With r2SCAN+rVV10, we obtain for griceite (LiF) a V/N of 7.8 Å³/atom. Experiment gives it a volume of 8.17 Å³/atom (diffraction). With r2SCAN+U, we obtain for Be5Co3O8 (#5) a computed band-gap energy of 3.43 eV. With HSE, we obtain for WO3 (#173) a computed band-gap energy of 3.73 eV. As measured, WO3 (P21/c) has a band gap of 2.7 eV (indirect). With GGA-PBEsol, we obtain for CrSe (#129) a density of 5.88 g cm⁻³ and a density of states at the Fermi level of 0.67 per eV per atom. In experiments on CrSe (hexagonal, P63/mmc), the density is 6.1 g/cm³ (298 K).